Simulation summary

- cubic Ru2TiGe in Fm-3m: r2SCAN+D3 theoretical band gap 0.00 eV
- TiS3 in P21/m: revTPSS (remark: it relaxed far from the starting structure) volume 22.0 Å³ per atom [experimental value: volume = 18.12 Å³/atom (293 K, diffraction)]
- L21 Pd2HfAl: B3LYP formation energy -0.92 eV per atom
- monazite LaPO4: RPBE electronic permittivity 3.49